Computed values

We ran r2SCAN+D3(BJ)-ATM on Ca3N2 (P-3m1) and found that its calculated minimum direct band gap is 2.588 eV. When Ca3N2 (α, anti-bixbyite, Ia-3) is measured, the band gap is 1.55 eV.

When F6GeHg (R-3, No. 148) is calculated with LDA (VWN), the calculated minimum direct band gap is 2.649 eV.

We ran LDA on Ga3N5Sc2 (Imm2, No. 44) and found that its calculated minimum direct band gap is 2.582 eV.

When NO2SrV (Ima2, No. 46) (using the SrNbNO2 cell parameters) is calculated with HSE06, the calculated minimum direct band gap is 2.811 eV.

When BrLuMoO4 (P-1, No. 2) (uniaxial strain ε = -1.6% along [001]) is calculated with DD-RSH-CAM+SOC, the calculated minimum direct band gap is 4.381 eV.

When Br4CdI2InTl (C2, No. 5) is calculated with HSE06, the calculated minimum direct band gap is 3.143 eV.

When CaFPt (R-3m, No. 166) is calculated with HSE06, the calculated minimum direct band gap is 1.088 eV.

We ran GLLB-SC on Ag2S4W (I-42m, No. 121) (uniaxial strain ε = +3% along [100]) and found that its calculated minimum direct band gap is 2.357 eV.

When HfIn2MgO6 (R3, No. 146) is calculated with HSEsol, the calculated minimum direct band gap is 4.161 eV.

We ran LMBJ on B2CdO4 (Cccm, No. 66) and found that its calculated minimum direct band gap is 6.050 eV.

When 6H-CdI2 (P3m1, No. 156) is calculated with DD-r2SCANH, the calculated minimum direct band gap is 4.139 eV. Experimentally, CdI2 (P63mc) has a smallest direct gap of 3.8 eV (at an unstated temperature, by optical reflectivity, on a single crystal).

When F6Li2Si (P-31m, No. 162) is calculated with mBEEF, the calculated minimum direct band gap is 10.07 eV.

We ran LDA on α-CdSO4 (Pmn21) (at 4 GPa) and found that its calculated minimum direct band gap is 4.083 eV.

When Ge4S2SeTe (Cm, No. 8) is calculated with M11, the calculated minimum direct band gap is 4.754 eV.

When antifluorite Mg2Si is calculated with r2SCAN0, the calculated minimum direct band gap is 3.554 eV. In experiments on Mg2Si (Fm-3m), the smallest direct gap is 2.17 eV (roughly, at 77 K, by reflectivity).

When Y2ScInN4 (Cmmm) (+2.4% biaxial strain in the (001) plane, other dimensions held) is calculated with TM, the calculated minimum direct band gap is 0.802 eV.

When AuBrCa2O2 (R-3m, No. 166) (biaxially strained by -1.5% in the (0001) plane) is calculated with DD-RSH-CAM, the calculated minimum direct band gap is 4.984 eV.

We ran PBEsol+SOC on LuS2 (C2/m, No. 12) and found that its calculated minimum direct band gap is 1.981 eV.

When AsBaBrMg (P4/nmm, No. 129) is calculated with PBE0-1/3, the calculated minimum direct band gap is 3.176 eV.

We ran sX-LDA on rhombohedral Bi2Se3 (R-3m) and found that its calculated minimum direct band gap is 0.628 eV. When it is measured, the band gap is 0.3 eV (quintuple-layer structure, ARPES).

We ran PBEsol+D3 on chalcopyrite P2SiZn (I-42d, No. 122) and found that its calculated minimum direct band gap is 1.162 eV. As measured, it has a smallest direct gap of 2.96 eV (298 K).

When BaMgO8W2 (I-4m2, No. 119) is calculated with DSH, the calculated minimum direct band gap is 7.575 eV.

When Sn2Ge2S3Se (Cm) (+2% biaxial strain in the (001) plane) is calculated with BLYP (remark: doubtful: the gap is so narrow that the bands may be crossed or inverted), the calculated minimum direct band gap is 0.187 eV.

When Hg4S3Se (Cm, No. 8) is calculated with HISS, the calculated minimum direct band gap is 0.569 eV.